Calculated properties

We ran HSE06 hybrid DFT on rhombohedral KMg4As3 in R-3m and found that its computed energy gap is 1.57 eV.
We ran HSE06 hybrid DFT on CaOBr2 in Cm and found that its computed energy gap is 3.46 eV.
We ran HSE06 hybrid DFT on hexagonal Ir2Si3 in P6_3/mmc and found that its computed energy gap is 0.00 eV.
When hexagonal Na2Se2 in P-62m is calculated with HSE06 hybrid DFT, the computed energy gap is 0.82 eV.
When Fe2RuRh5 in Pbam is calculated with r2SCAN meta-GGA, the computed energy gap is 0.00 eV.
When RbKH2 in R-3m is calculated with r2SCAN meta-GGA, the computed energy gap is 3.54 eV.
When rhombohedral Rb2Pd3PtO6 in R-3m is calculated with HSE06 hybrid DFT, the computed energy gap is 2.70 eV.
When perovskite TbScO3 is calculated with HSE06 hybrid DFT (remark: 4f levels left out), the computed energy gap is 6.34 eV. Measurements on TbScO3 (Pnma) find a band gap of 5.61 eV (film, ellipsometry).
When orthorhombic ScPd5Cu2 in Pbam is calculated with r2SCAN meta-GGA, the computed energy gap is 0.00 eV.
When β-Li3N is calculated with HSE06 hybrid DFT, the computed energy gap is 2.28 eV. In experiments on Li3N (P6/mmm), the band gap is 2.2 eV (300 K).
When orthorhombic Ni12B5As in Immm is calculated with r2SCAN meta-GGA, the computed energy gap is 0.00 eV.
When orthorhombic Sc7Al3 in Immm is calculated with r2SCAN meta-GGA, the computed energy gap is 0.00 eV.
We ran HSE06 hybrid DFT on Cs2InV2F7 in I4/mmm and found that its computed energy gap is 2.86 eV.
We ran r2SCAN+U on monoclinic Sr2FeMoO6 in P2_1/c and found that its computed energy gap is 0.18 eV. When Sr2FeMoO6 (double perovskite, P4/mmm) is measured, the band gap is 0 eV (metallic, no gap).
When tetragonal Rb2KHg2F7 in I4/mmm is calculated with HSE06 hybrid DFT, the computed energy gap is 3.02 eV.
When monoclinic BaTaF7 in P2_1/m is calculated with HSE06 hybrid DFT, the computed energy gap is 7.96 eV.
We ran r2SCAN meta-GGA on hexagonal LaRhCu in P-6m2 and found that its computed energy gap is 0.00 eV.
We ran HSE06 hybrid DFT on monoclinic CeBr3Cl in C2/m and found that its computed energy gap is 1.92 eV.
When tetragonal Sr2Bi2Ti2OF2 in I4/mmm is calculated with HSE06 hybrid DFT, the computed energy gap is 0.00 eV.
When trigonal YAgSe2 in P-3m1 is calculated with HSE06 hybrid DFT, the computed energy gap is 1.94 eV.
When monoclinic Ag8Ga2Al in C2/m is calculated with r2SCAN meta-GGA, the computed energy gap is 0.00 eV.
When monoclinic Sn3GeO5 in P2_1 is calculated with GW (G0W0@r2SCAN), the computed energy gap is 2.91 eV.
We ran HSE06 hybrid DFT on orthorhombic Sr2ScGaS5 in Cmc2_1 and found that its computed energy gap is 2.93 eV.
We ran HSE06 hybrid DFT on trigonal LaInMo2O8 in P-3m1 and found that its computed energy gap is 4.06 eV.